Task: estimate the r²SCAN result for In3 Rh2 (P-3m1).
Answer: formation enthalpy -0.46 eV per atom

Q: What does rVV10 give for As1 Ge1 V6 (Pm-3)?
A: The computed energy gap is 0.00 eV.

Task: estimate the DD-RSH-CAM result for Ag3 As2 Cs3 (R-3m) (same cell size and shape as Cs3Ag3P2).
Answer: computed smallest valence-to-conduction band gap at the same k-point 2.381 eV

Q: What does PET-OMat-S (machine-learned potential) give for Co1 Sn2 (I4/mcm) (-1.2% uniaxial strain parallel to [100])?
A: The average volume per atom is 18.5 A^3/atom.
When unstrained Co1 Sn2 (I4/mcm) is measured, the volume is 18.42 Å³/atom (diffraction).